Simulation summary

rSCAN predicts that a (11-20)-oriented surface of GaAlN2 (gallium aluminum nitride) [R3m, no. 160] (4.7-Å-thick slab) (remark: doubtful: it includes the strain energy of another functional's geometry) has a surface energy per unit area of 2.31 J/m2.
LDA gives a (010)-oriented surface of NbMoAs2 (niobium molybdenum arsenide) [P21/m, no. 11] (5.2-Å-thick slab) a calculated bandgap of 0.00 eV.
r2SCAN gives a sheet of rhombohedral Bi2Te3 [R-3m] (2 layers) a calculated bandgap of 0.87 eV. As measured, Bi2Te3 (rhombohedral tetradymite, R-3m) has a band gap of 0.14 eV (film, 10 layers, 300 K, ARPES).
PBE predicts that FeNi3O4 (iron nickel oxide) [Pm-3m, no. 221] (remark: not the ground state) has a max. atomic spin moment ms of 3.817 μ_B and an excess enthalpy over a mechanical mixture of Fm-3m FeO and Fm-3m NiO of 5.662 meV/atom.
PBE predicts that the (100) orthorhombic ZnSiN2 surface [Pna21, no. 33] (5.2-Å-thick slab) has a calculated bandgap of 2.46 eV.
rev-vdW-DF2 predicts that a 2D sheet of PbSnO2 (lead tin oxide) [P4mm, no. 99] (layer count 4) has a ⟨dNN⟩ of 2.274 Å, a vertical distance between the top and bottom atoms of 17.55 Å and a mean layer spacing of 5.056 Å.
PBE predicts that a neutral vacancy on the zinc sublattice (V_Zn) in K4ZnP2 (potassium zinc phosphide) [R-3m, no. 166] (referenced to the elemental phases, 28 atoms per supercell, biaxial ε∥ = +1% in (0001)) (remark: doubtful: it includes the strain energy of another functional's geometry) has an E_f of 1.94 eV.
PBEsol gives a (010)-oriented surface of YNbO4 (yttrium niobium oxide) [P2/c, no. 13] (10.8-Å-thick slab) an electron affinity of 3.88 eV.
PBE+D3(BJ) gives a neutral vacancy on the beryllium sublattice (V_Be) (next to 4 Se) in Be4CdSSe4 [Imm2, no. 44] (30-atom supercell, referenced to the pure elements) (remark: doubtful: it includes the strain energy of another functional's geometry) an E_f of 3.49 eV.
HSE06@PBE predicts that Mo4Se5S3 [Cm] has a calculated minimum vertical band gap of 1.857 eV.
r2SCAN gives a (010)-oriented surface of LaAu intermetallic [Cmcm, no. 63] (17.0-Å-thick slab) an E_vac − EF of 2.73 eV.
PET-OMAD-S (machine-learned potential) gives PdAuAl4 intermetallic [R-3m, no. 166] a G_VRH of 37.66 GPa, an E_VRH of 101.2 GPa, an elastic stiffness constant C11 of 164.6 GPa, an elastic stiffness constant C12 of 82.06 GPa, an elastic stiffness constant C13 of 77.27 GPa and an elastic stiffness constant C33 of 169.7 GPa.
PBE+D3(BJ) predicts that P substituting for S (site 2 of 2) in Pt3S2Se4 [P3m1] (1 in 8) has an a of 3.708 Å, a lattice parameter c of 14.21 Å, an average nearest-neighbor distance at the 3-coordinate dopant site of 2.423 Å and a ΔV/V (per-atom volumes) of -0.409 %.
PBE gives Fe substituting for Zn (site 2 of 5) in CdZn5O6 [P3m1] (1 in 15) (remark: doubtful) an energy of substitution of 1.10 eV.
PBEsol gives a neutral K vacancy in perovskite KMgF3 [Pm-3m] (35-atom cell, from the pure elements) an E_f of 6.57 eV.
rev-vdW-DF2 predicts that a neutral vacancy on the germanium sublattice (V_Ge) in PtGeSb2Te5 [P3m1, no. 156] (36-atom supercell, referenced to the pure elements) has an E_f of -0.42 eV.
PBEsol predicts that the (010) surface of Fe2GeSi [Pmn21] (11.0 Å film) has a magnetization M of 0.80 μ_B/atom.
PBE gives HfWO4 (hafnium tungsten oxide) [Pc, no. 7] an electronic density of states near the Fermi level (within about 0.4 eV) of 0.339 states/eV per atom.
AM05 predicts that a neutral hafnium-on-niobium antisite defect (Hf_Nb) in NbHfCN [R3m, no. 160] (calculated in a cell of 28 atoms) has an electronic density of states near the Fermi level (within about 0.4 eV) of 0.288 states/eV per atom.
PBE gives Hg2As3I [C2/c, no. 15] an a of 8.519 Å, a b of 9.660 Å, a lattice parameter c of 8.383 Å, a crystallographic density Dx of 7.307 g/cm³, a ⟨dNN⟩ of 2.658 Å and an angle β between the conventional lattice vectors a and c of 97.24 deg.
PBE predicts that YAs (yttrium arsenide) [I4/mmm, no. 139] has a volume per atom of 24.7 Å³/atom. In experiments on YAs (Fm-3m), the volume is 24.21 Å³/atom (diffraction).
PBE gives the (001) fcc NiH surface (9.3-Å-thick slab) a surface energy per unit area of 1.25 J/m2.
HSE06 gives CdHg2Se3 (cadmium mercury selenide) [P3m1, no. 156] a calculated highest occupied to lowest unoccupied eigenvalue gap of 0.282 eV.
PBE gives a neutral copper interstitial defect (Cu_i) in ScIn4AlN6 (scandium indium aluminum nitride) [Cm, no. 8] (calculated in a cell of 36 atoms) a maximum host-atom displacement of 0.683 Å.
PBEsol predicts that the (001) orthorhombic CrB surface (15.9-Å-thick slab) has an E_vac − EF of 4.82 eV. In experiments on CrB (Cmcm), the work function is 3.03 eV (298 K).
LDA gives breithauptite (NiSb) [P63/mmc] an electronic density of states near the Fermi level (within about 0.4 eV) of 0.537 states/eV per atom.
LDA gives a neutral vacancy on the zinc sublattice (V_Zn) in Ba2ZnMoO6 (barium zinc molybdenum oxide) [Fm-3m, no. 225] (calculated in a cell of 40 atoms) (remark: doubtful: the moment doesn't fit the electron count, so bands are partly filled on this k-mesh) a net μ_spin per cell of 1.695 μ_B and a max. atomic spin moment ms of 0.150 μ_B.
r2SCAN predicts that a neutral vacancy on the carbon sublattice (V_C) (site 2 of 2) in SnC (tin carbide) [P63mc, no. 186] (calculated in a cell of 32 atoms) has an average outward breathing displacement of the defect's nearest neighbours of -0.046 Å and a maximum host-atom displacement of 0.108 Å.
LDA predicts that Fe3CoB2 (iron cobalt boride) [Fmm2, no. 42] has a calculated bandgap of 0.00 eV.
rev-vdW-DF2 gives a neutral tantalum-on-niobium antisite defect (Ta_Nb) (site 3 of 3) in TaNbN2 (tantalum niobium nitride) [P-6, no. 174] (calculated in a cell of 36 atoms) an electronic density of states near the Fermi level (within about 0.4 eV) of 0.117 states/eV per atom.
PBE gives lead substituting for lithium (Pb_Li) in LiCNS [P63mc, no. 186] (site fraction 1/8) (remark: doubtful) a net μ_spin per cell of 0.111 μ_B and a max. atomic spin moment ms of 0.008 μ_B.
PET-OMat-S (machine-learned potential) gives antimony substituting for magnesium (Sb_Mg) in MgIn2HfO6 (magnesium indium hafnium oxide) [P-3m1, no. 164] (site fraction 1/4) an energy of substitution of 2.73 eV.